Computed values

| Compound | Symmetry | System | experimental value | Theory | Result |
|---|---|---|---|---|---|
| ZnCuAgGeSe4(102) surface | I-4 | - | - | r²SCAN+rVV10 | surface energy γ 0.55 J m⁻² |
| CsTe4 | P2_1/c | - | - | the study of doping limits (r²SCAN+rVV10, against HSE06's band edges) | E_CBM − E_pin for n-type doping 0.277 eV; p-type doping limit relative to the valence band maximum -0.59 eV |
| cubic ZrBaO3 | Pm-3m | - | band gap 5.3 eV (cubic perovskite) | DD-RSH-CAM with spin-orbit coupling | calculated bandgap energy 5.79 eV |
| stannite ZnCu2GeTe4 | - | nonmagnetic calculation | - | HSE06 | V/N 27.5 Å³/atom |
| SnPbTe2 | P4/mmm | - | - | HSE06 | calculated Eg^dir 0.28 eV; calculated band gap in the presence of spin-orbit coupling 0.00 eV |
| Zr10ReSb5 | I422 | - | - | r²SCAN | modulus of rigidity (G) 58 GPa; E 150 GPa |
| magnesiochromite (Cr2MgO4) | - | - | density 4.43 g/cm³ (spinel, given as specific gravity) | r²SCAN+rVV10 | density ρ 4.45 g/cm³; energy above the convex hull of competing phases -37 meV atom⁻¹; crystal binding energy relative to isolated atoms 5.64 eV per atom |
| In20La12O47Te | P1 | - | - | HSE06 | calculated Eg^dir 2.33 eV; calculated band gap in the presence of spin-orbit coupling 2.19 eV; density ρ 6.62 g/cm³; energy above the convex hull of competing phases 69 meV atom⁻¹ |
| BeZr4N2 | Cmcm | - | - | r²SCAN | net magnetic moment μ 0.00 μ_B/atom |
| Cu3RuSc4 | P4/mmm | - | - | r²SCAN | density ρ 5.82 g/cm³; energy above the convex hull of competing phases 1 meV atom⁻¹; crystal binding energy relative to isolated atoms 4.64 eV per atom; density of states at the Fermi level 0.64 per eV per atom |
| In2HgSe3(001) surface | C2/m | - | - | r²SCAN+rVV10 | surface energy γ 0.10 J m⁻² |
| rhombohedral Sb2Te3 | R-3m | - | shear modulus 18 GPa (polycrystal, 300 K, resonant ultrasound), Young's modulus 45 GPa (polycrystal, 300 K, resonant ultrasound) | r²SCAN | modulus of rigidity (G) 15 GPa; E 36 GPa |